Calculated properties

BaZrN$_{2}$ (P4/nmm), (100) surface, t$_{film}$ = 6.2 Å by DFT-r2SCAN -> E$_{surf}$ 1.18 J/m²
MgCd$_{2}$S$_{3}$ (Cm), neutral S vacancy (V$_{\mathrm{S}}$) (site 1 of 6), 36-atom cell, chemical potentials of the pure elements by DFT-HSE06 (remark: doubtful: it includes the strain energy of another functional's geometry) -> E$_{f}$ 3.89 eV
CoCu3Al (I4mm) by SevenNet-0 (machine-learned potential) (remark: doubtful: it relaxed to a cell whose proportions differ from the given one's by over 8%) -> lowest optical-branch frequency at the BZ center (negative for an imaginary mode) 95.70 cm^-1
La2NiPtO6 (P21/c), neutral O vacancy (site 3 of 3), 40-atom cell by DFT-r2SCAN -> net spin magnetization integrated over the cell 8 μB, maximum local spin moment 1.620 μB
Sc$_{2}$HfRu$_{3}$ (P4/mmm), (101) surface, t$_{film}$ = 12.1 Å by rev-vdW-DF2 (remark: doubtful: it includes the strain energy of another functional's geometry) -> E$_{surf}$ 2.57 J/m²
In$_{3}$Ga$_{4}$PAs$_{6}$ (P1), neutral Ga-on-In antisite (Ga$_{\mathrm{In}}$) (next to 3 As and 1 P), calculated in a cell of 28 atoms by DFT-r2SCAN -> mean radial displacement of the defect's first coordination shell (positive outward) -0.138 Å, maximum atomic displacement in the host lattice 0.147 Å
Y$_{4}$InSe$_{3}$ (I4/mmm) by BEEF-vdW -> mean density of states in a window of roughly ±0.4 eV centred on E$_{F}$ 0.315 states/eV per atom
Na$_{2}$PbCdCl$_{6}$ (R3), neutral Cl vacancy (V$_{\mathrm{Cl}}$) (site 1 of 2), calculated in a cell of 30 atoms by DFT-r2SCAN -> net spin magnetization integrated over the cell 1 μB, maximum local spin moment 0.299 μB
CaLaYAg (P4mm) by r²SCAN+D3(BJ)-ATM -> mean density of states in a window of roughly ±0.2 eV centred on E$_{F}$ 1.239 states/eV per atom
Ba$_{2}$HgPSb (P2$_{1}$/m), (100) surface, t$_{film}$ = 7.6 Å by DFT (LDA) -> electron affinity (EA) 2.79 eV
LT-TiPtGe, Na incorporated on the Ti sublattice (Na$_{\mathrm{Ti}}$), site fraction 1/8 by DFT-PBEsol -> substitution energy 3.33 eV
Pt$_{4}$Cu$_{5}$ (I4/mmm) by EAM (force field) -> bulk modulus B 181 GPa
LiTaCoAl (F-43m), neutral Ta vacancy, 32-atom cell by DFT-r2SCAN -> mean radial displacement of the defect's first coordination shell (positive outward) -0.319 Å, maximum atomic displacement in the host lattice 0.744 Å
zirconium monogermanide (Pnma) by optB86b-vdW (remark: doubtful: it includes the strain energy of another functional's geometry) -> E$_{f}$ -0.85 eV/atom
orthorhombic zinc silicon nitride, Pt incorporated on the Zn sublattice (Pt$_{\mathrm{Zn}}$), site fraction 1/8 by DFT-HSE06 -> unit-cell edge length a 5.233 Å, cell length b 6.350 Å, length of lattice vector c 5.028 Å, mean dopant-site bond length (CN = 4) 2.173 Å, lattice volume change on a per-atom basis 1.408 %
MgTi (P4/nmm), (101) surface, 10.9 Å film by DFT (LDA) -> WF 3.64 eV
LiGaSi (F$\bar{4}$3m), (110) surface, t$_{film}$ = 22.6 Å by TM (remark: doubtful) -> WF 4.05 eV
SrW6S8 (R-3) by DFT-r2SCAN (remark: doubtful: the cell's symmetry or starting geometry may have kept it from a lower structure) -> unit-cell edge length a 9.299 Å, length of lattice vector c 11.60 Å
RhSbSe$_{4}$, P incorporated on the Se sublattice (P$_{\mathrm{Se}}$) (next to 1 Rh and 2 Sb) in a sheet, site fraction 1/24 by DFT-PBEsol -> WF 5.60 eV
Sc$_{2}$Pt$_{9}$Ni (P4/mmm), Ag incorporated on the Pt sublattice (Ag$_{\mathrm{Pt}}$) (site 1 of 4), site fraction 1/18 by DFT-r2SCAN -> mean density of states in a window of roughly ±0.4 eV centred on E$_{F}$ 0.741 states/eV per atom, spin polarization around the Fermi energy -8.08 %
LiNbO3-type zinc metagermanate by LC-ωPBE -> calculated E$_{g}$ 9.35 eV
CoAuSn$_{4}$ (R$\bar{3}$m) by SevenNet-0 (machine-learned potential) -> average volume per atom 22.9 Å³ per atom
YMn₂Si₂ (I4/mmm, no. 139) by DFT (LDA) -> mean density of states in a window of roughly ±0.4 eV centred on E$_{F}$ 0.673 states/eV per atom, spin polarization around the Fermi energy -3.88 %, maximum local spin moment 1.750 μB; vs measured: ordered moment 2.4 μB (for Mn, 80 K, neutron powder diffraction)
HfMoSn2Se8 (C2/m) by rVV10 (remark: not the ground state; without LO-TO splitting) -> maximum zone-center phonon frequency (no LO-TO splitting) 209 cm^-1
K3N (P63/mcm), P substituting for N, 1 in 6 by MACE-MPA-0 (machine-learned potential) -> substitution energy -1.65 eV
Ba$_{4}$Au$_{2}$AsP (P2/m), neutral Cu interstitial defect (Cu$_{\mathrm{i}}$), 32-atom cell, chemical potentials of the pure elements by BEEF-vdW (remark: doubtful: it includes the strain energy of another functional's geometry) -> E$_{f}$ 0.82 eV
lead(II,IV) oxide (Pbam), Ir incorporated on the Pb sublattice (Ir$_{\mathrm{Pb}}$) (site 1 of 2), site fraction 1/12 by DFT-r2SCAN -> calculated E$_{LUMO}$ − E$_{HOMO}$ 0.000 eV
V$_{3}$Te$_{2}$ (I4/mmm), S incorporated on the Te sublattice (S$_{\mathrm{Te}}$), site fraction 1/10 by DFT-r2SCAN (remark: doubtful: it includes the strain energy of another functional's geometry) -> substitution energy -1.34 eV
MgCd3S2Se2 (Amm2), neutral Se-on-S antisite (next to 4 Cd), 32-atom cell, from the pure elements by r²SCAN+rVV10 -> E$_{f}$ 0.26 eV
Ga5N2P2Sb (R3m), (11-20) surface, 7.3 Å film by BEEF-vdW -> electron affinity (EA) 4.54 eV
Mn$_{2}$Fe$_{2}$Co (Fmmm), (010) surface, t$_{film}$ = 5.9 Å by DFT-HSE06 -> magnetization M 2.78 μB per atom
ThNF (R-3m), (10-10) surface, 5.7 Å film by DFT-HSE06 -> E$_{surf}$ 1.44 J/m²